Benchmark for KAg3CdC6N6 (P312)

Highest zone-center phonon (calculated without LO-TO splitting). In the lab it is 2167 cm⁻¹ (295 K, Raman spectroscopy). Calculations give 2205 cm⁻¹ with PBEsol.